Simulation summary

r2SCAN predicts that SiGe5N8 (Pm) (+5.4% shear strain between [001] and [010]) has an energy relative to the unstrained cell of 8.479 meV/atom and a shear stress of 4.157 GPa.

r2SCAN gives CaIrAlO6 (No. 163) a density of 5.375 g/cm³, a mean distance to the nearest neighbour of 1.942 Å, a lattice constant a of 5.012 Å, a lattice constant c of 10.09 Å and a mean distance from the Ca site to its 6 nearest neighbours of 2.366 Å.

HSE06+D3(BJ) gives Hf2PtS4Se2 (No. 8) a calculated band gap of 1.58 eV.

PBEsol predicts that willemite-II silicon nitride ((001) plane strained biaxially by +1.5%) has a density of 3.415 g/cm³, a mean distance to the nearest neighbour of 1.754 Å, a shortest distance from Si to its first shell of neighbours of 1.754 Å, a longest distance from Si to its first shell of neighbours of 1.759 Å and a strain normal to the (001) plane of -1.606 %. Measurements on unstrained Si3N4 (phase not stated) find a density of 3.184 g/cm³.

HSE06 predicts that Cs2ZnSi (Cmcm) has a calculated band gap of 0.97 eV.

SG4 predicts that PbZnTe2 (No. 160) (+2% biaxial (0001) strain at constant perpendicular cell length) has a mean electron mass of 0.18 m_e.

PBEsol predicts that CsCoS2 (No. 160) has an elastic Debye temperature of 342.3 K.

MACE-MPA-0 (machine-learned potential) predicts that Ca2In (No. 63) (remark: doubtful: it relaxed to a cell whose proportions differ from the given one's by over 8%) has a volume of 32.4 Å³/atom. When Ca2In (Pnma) is measured, the volume is 32.53 Å³/atom (diffraction).

PBEsol predicts that Pb2SeS3 (Pmc21) has a volume of 23.7 Å³/atom.

HSE06 predicts that zinc selenide (ZnSe) (applied [110]–[001] shear of +2.4%) has a calculated band gap of 2.27 eV. Measurements on unstrained ZnSe (F-43m) find a band gap of 2.6 eV (0 K).

r2SCAN gives Rb4OsO4 (No. 12) (remark: doubtful) a hole mass (harmonic mean over directions) of 5.911 m_e.

r2SCAN+rVV10 gives NbWMoTe6 (No. 156) a density of states within about 0.2 eV of the Fermi level of 0.357 states/eV per atom, a shear modulus (Hill average) of 25.85 GPa, a Young's modulus (Hill average) of 63.40 GPa, an elastic constant C11 of 122.3 GPa, an elastic constant C12 of 34.96 GPa and an elastic constant C13 of 15.84 GPa.

r2SCAN predicts that MgZnSiAl2 (No. 107) ([110] axis strained uniaxially by +2%) has a density of states within about 0.2 eV of the Fermi level of 0.298 states/eV per atom, an energy relative to the unstrained cell of 1.349 meV/atom and a uniaxial stress, positive in tension of 1.384 GPa.

PBEsol gives Ag2ZnGeS2Se2 (No. 42) a shear modulus (Hill average) of 19.31 GPa, a Young's modulus (Hill average) of 52.64 GPa, a Poisson's ratio (Hill average) of 0.363, a longitudinal speed of sound in a polycrystal of 4.112 km/s, a transverse speed of sound in a polycrystal of 1.906 km/s and an elastic Debye temperature of 226.4 K.

PBE0@PBE gives tetragonal zinc phosphide ([001] axis strained uniaxially by -1.2%) a calculated smallest direct gap of 1.646 eV. In the lab, unstrained Zn3P2 (P42/nmc) shows a band gap of 1.5 eV (300 K, direct).

HSE06 gives lanthanum yttrium oxide (LaYO3) (No. 187) a volume of 20.5 Å³/atom.

PBEsol gives cubic lanthanum aluminate an onset of strong absorption (10 per μm) of 4.670 eV, a reflectance at 589 nm of 15.23 %, a refractive index at 589 nm of 2.280, an extinction coefficient at 589 nm of 0.000, a refractive index at 193 nm of 2.499 and an extinction coefficient at 193 nm of 0.595. When LaAlO3 (phase not stated) is measured, the refractive index is 4.98 (at 299792 nm, at 1 THz).

r2SCAN gives RbSbTe2 (R3m) an energy of formation of -0.60 eV/atom.

LDA predicts that FeTi2Ga2 (No. 127) has a density of states within about 0.2 eV of the Fermi level of 0.614 states/eV per atom, a spin polarisation near the Fermi level of 0.20 %, a largest spin moment on one atom of 1.262 μB, a magnetocrystalline anisotropy (positive for an easy axis) of 0.001 meV/atom, a magnetocrystalline anisotropy per volume (positive for an easy axis) of 0.009 MJ/m³ and an orbital moment of the most magnetic element of 0.053 μB.

r2SCAN predicts that Pd6Ni2AgSn3 (No. 12) has a density of states within about 0.4 eV of the Fermi level of 0.355 states/eV per atom.

evGW@r2SCAN predicts that ordered GeSe0.75Te0.25 (No. 6) ([010] axis strained uniaxially by -0.8%) has a calculated band gap of 1.03 eV.

r2SCAN gives Sn2VSe5Te (No. 156) a density of states within about 0.2 eV of the Fermi level of 0.452 states/eV per atom, a spin polarisation near the Fermi level of 63.61 % and a largest spin moment on one atom of 1.733 μB.

HSE06 predicts that CuAgAl2Te4 (No. 1) ((001) plane strained biaxially by +3%) has a calculated band gap of 0.71 eV.

PBEsol gives InAl5P2As4 (No. 156) (at 2 GPa) a hole mass (harmonic mean over directions) of 0.274 m_e.

r2SCAN predicts that Sc2In3YN6 (No. 156) has a volume of 12.6 Å³/atom.

PBEsol predicts that Rh2O3(II)-type Fe2O3 (Pbcn) (+1% uniaxial strain along [100]) has a net moment of 0.40 μB/atom. Experimentally, unstrained Fe2O3 (γ) has a saturation moment per atom of 0.48 μB (0 K).

PBEsol predicts that ScPd2Sb (P63/mmc) has a density of states within about 0.4 eV of the Fermi level of 0.555 states/eV per atom and an energy relative to the Fm-3m structure of 20.81 meV/atom.

HISS+SOC predicts that Ir4Cu5Al3 (No. 156) has a calculated band gap of 0.00 eV.

HSE06@PBE gives Tl2SnCl6 (Fm-3m) (+1.5% biaxial strain in the (001) plane) a calculated smallest direct gap of 3.646 eV.

MACE-MPA-0 (machine-learned potential) gives Fe4CoGa2 (R-3m) a lowest optical phonon at the zone centre (negative if imaginary) of 120.0 cm⁻¹.

r2SCAN predicts that Ba3Mn2FeO9 (No. 156) ((0001) plane strained biaxially by -0.75%) has a volume of 12.1 Å³/atom.

PBEsol predicts that BaPd2As2 (No. 12) (at 3 GPa) has a volume of 19.8 Å³/atom.